Simulation summary

Calculations on BiTi$_{3}$Te (space group P4/nmm) (wavelength: 633, thickness: 10) with r2SCAN, from the optical spectrum yield a free-carrier plasma energy of 1.80 eV.
With isotropic Eliashberg theory in r2SCAN, we obtain for Al$_{3}$CuSc$_{2}$ (space group R$\bar{3}$m) a T$_{c}$ (isotropic Migdal–Eliashberg) of 0.0 K.
Calculations on Al$_{4}$NiBa (space group Pmma) with r2SCAN meta-GGA yield a density ρ of 4.06 g/cm3, an energy relative to the most stable decomposition products of 23 meV atom⁻¹, a crystal binding energy relative to isolated atoms of 3.92 eV/atom and an electronic density of states at the Fermi level N(E$_{F}$) of 0.30 per eV per atom.
Calculations on a (105)-oriented BBN surface (space group I4/mmm) (alternate slab termination) with r2SCAN meta-GGA (remark: may be polar) yield a surface energy of 1.12 J m-2.
Calculations on V4WCr (space group Cmmm) with r2SCAN meta-GGA yield a shear modulus of 71 GPa and a Young's modulus E of 187 GPa.
Calculations on Cu3SbTe4 (space group I-42m) with r2SCAN+rVV10 yield a density ρ of 6.23 g/cm3, an energy relative to the most stable decomposition products of 28 meV atom⁻¹, a crystal binding energy relative to isolated atoms of 3.21 eV/atom and an electronic density of states at the Fermi level N(E$_{F}$) of 0.25 per eV per atom.
Calculations on Ca$_{4}$SiN$_{4}$ (space group P2$_{1}$/c) with r2SCAN meta-GGA yield a cell volume per atom of 14.8 A^3/atom. In experiments on it, the volume is 15.05 Å³/atom (293 K, diffraction).
With r2SCAN meta-GGA, we obtain for IrGeAs (space group Pmn21) a compression modulus of 167 GPa.
Calculations on a (110)-oriented ordered In$_{0.75}$Ga$_{0.25}$P surface (space group I$\bar{4}$2m) with r2SCAN meta-GGA yield a surface energy of 0.75 J m-2.
With phonons at Γ and the response to a field (r2SCAN+rVV10), we obtain for SnMgCu$_{2}$Te$_{4}$ (space group I$\bar{4}$2m) (temperature: 600, carriers: holes, doping: 19) a zero-frequency dielectric constant ε(0) given to AMSET of 13.5 and an effective polar optical phonon energy of 24 meV.
With r2SCAN meta-GGA, we obtain for the (110) surface of CuAl (space group Pm-3m) a workfunction of 4.44 eV.
Calculations on AlW$_{2}$Si$_{3}$ (space group P4mm) with r2SCAN meta-GGA yield a total magnetic moment per atom of 0.00 Bohr magnetons per atom.